First-principles data

| Compound | Symmetry | System | Method | Result | experiment |
|---|---|---|---|---|---|
| PbGeSi6 | Amm2, orthorhombic | - | MS2 | calculated E_g 0.00 eV | - |
| beta-TeO3 | - | - | HSE06 | calculated E_g 3.01 eV | band gap = 3.25 eV (VF3-type rhombohedral (phase I, beta-TeO3), powder) |
| HfNb2Ni6Ga3 | Immm, orthorhombic | - | r²SCAN | average volume per atom 13.3 Å^3/atom | - |
| Rb2ScGaBr6 | R-3 | - | DD-r2SCANH | calculated minimum direct band gap 4.670 eV | - |
| SrTiIrIn | F-43m | - | r2SCANh | calculated minimum direct band gap 1.511 eV | - |
| ordered Hf0.5Ti0.5Ge2 | Amm2, orthorhombic | biaxially strained by +1.2% in the (001) plane | r²SCAN | unit-cell edge length a 3.754 Å; b-axis length 3.769 Å; lattice parameter c 14.59 Å; density 8.318 g/cc; average nearest-neighbour interatomic distance 2.659 Å; smallest first-neighbour distance of titanium 2.723 Å | - |
| CaLaCeZn | I4/mmm, tetragonal | - | PBEsol+SOC | mean density of states in a window of roughly ±0.2 eV centred on E_F 3.026 states/eV per atom; largest local magnetic moment (spin contribution) 0.711 Bohr magnetons; largest magnitude of the atomic orbital moment μ_L 0.667 Bohr magnetons | - |
| ordered MgSe0.25Te0.75 | I-42m, tetragonal | - | r²SCAN | unit-cell edge length a 6.338 Å; lattice parameter c 12.64 Å; density 3.655 g/cc; average nearest-neighbour interatomic distance 2.674 Å; smallest first-neighbour distance of magnesium 2.603 Å; maximum distance from Mg to its first-shell neighbors 2.805 Å | - |
| Pt6MgAl | Fm-3m, cubic | - | HISS+SOC | mean density of states in a window of roughly ±0.2 eV centred on E_F 0.511 states/eV per atom | - |
| VAl | Cmcm, orthorhombic | - | PBEsol+DMFT | max. long-lived d moment (PM state) 0.332 Bohr magnetons; largest instantaneous d-shell moment m_inst 1.965 Bohr magnetons; ratio of the quasiparticle effective mass to the band mass 1.385 | - |
| Lu2ScSn3O6 | C2/m, monoclinic | - | r²SCAN | average distance from Sc to its 6 nearest neighbors 2.134 Å; average distance from Lu to its 6 nearest neighbors 2.221 Å | - |
| Sc2Si3 | Imm2, orthorhombic | - | PBEsol | average volume per atom 17.5 Å^3/atom | - |
| Sr2NiCuP2 | Amm2, orthorhombic | - | SCAN | calculated E_g 0.00 eV | - |
| InAl2N3 | Imm2, orthorhombic | - | revPBE0 | calculated E_g 3.64 eV | - |
| Hf4IrAu | P4/mmm, tetragonal | under uniaxial strain of +2% in the [001] direction | PBEsol | mean density of states in a window of roughly ±0.2 eV centred on E_F 0.518 states/eV per atom; strain energy per atom 2.378 meV atom⁻¹; stress along the uniaxial loading direction (positive for tension) 1.990 GPa | - |
| ScAl4As5 | I-4, tetragonal | - | PBEsol | lowest zone-centre optic mode frequency (negative when imaginary) 86.94 1/cm | - |